DFT results

crystal, symmetry, case, theory, calculated electronic band gap [eV], experimental value
(010)-oriented orthorhombic WP surface, -, slab thickness = 8.1 Å, HSE06 hybrid DFT, 0.00, "bulk WP (Pnma): band gap = 0 eV (a metal, no gap)"
(010)-oriented monoclinic Cd3ZnS3Te surface, Cm, slab thickness = 6.2 Å, EV93, 2.23, -